Computed values

SbRh3 (space group #221), biaxially strained by +2.4% in the (001) plane, cell otherwise fixed
functional: PBEsol+SOC
remark: without LO-TO splitting
highest zone-center phonon: 210 cm-1

CsRbMgCdP2 (space group #25)
functional: DFT-LDA
remark: doubtful: it includes the strain energy of another functional's geometry
energy of mixing from CsRbMg2P2 and CsRbCd2P2 in the P4mm structure: -12.39 meV/atom

BiSb3Ge2O10 (space group #1)
functional: DFT (PBEsol)
volume: 14 Å³/atom

Rb2AuCuSe2 (space group C2/m)
functional: DFT (PBEsol)
volume: 33 Å³/atom

HgZnTe2 (space group #160)
functional: LAK
computed band gap: 0.2 eV

La6Sc2SO (space group #225)
functional: DFT (PBEsol)
transverse speed of sound in a polycrystal: 2.230 km/s
elastic Debye temperature: 241.0 K

ZrZn2Ge (space group #123)
functional: PET-MAD-S 1.6 (machine-learned potential)
remark: without LO-TO splitting
highest zone-center phonon: 244 cm-1

Te4As3PI4 (space group #156), under uniaxial strain of +1.6% in the [1-100] direction
functional: DFT-LDA
volume: 29 Å³/atom

Ba2LuPO6 (space group #225)
functional: r2SCAN meta-GGA
lowest optical phonon at the zone centre (negative if imaginary): 140.3 cm⁻¹

W2SeS2Te (space group Cm), +1% uniaxial strain along [001], other dimensions held
functional: HSE12s
computed band gap: 0.7 eV

BNbO4 (space group #216)
functional: r²SCAN+D3(BJ)-ATM
computed smallest direct gap: 5.200 eV

stannite-type Cu2ZnSnS4, under uniaxial strain of +0.75% in the [100] direction
functional: r2SCAN meta-GGA
lattice constant c: 10.82 Å
density: 4.596 g/cm³
mean distance to the nearest neighbour: 2.321 Å
shortest distance from S to its first shell of neighbours: 2.297 Å
longest distance from S to its first shell of neighbours: 2.441 Å
mean transverse strain: -0.293 %
lab value: unstrained Cu2ZnSnS4 (I-42m): a = 5.434, c = 10.856 Å (single crystal, single-crystal diffraction); unstrained Cu2ZnSnS4 (kesterite, I-42m): density = 4.567 g/cm³ (powder, X-ray density, X-ray diffraction)

Ag2MgHgF6 (space group #146), in the unit cell of Na2MgHgF6
functional: GW (G0W0@PBEsol)
computed smallest direct gap: 3.637 eV

WGe2 (space group I4/mmm), +1.5% uniaxial strain along [100]
functional: DFT (PBEsol)
volume: 15 Å³/atom

NiC2N2SeS (space group Cm), +1.5% uniaxial strain along [010]
functional: TASK
magnetic moment: 0.3 μB/atom

As2STeSe (space group #10), in the unit cell of Sb2STeSe
functional: HSE06 hybrid DFT
computed smallest direct gap: 0.684 eV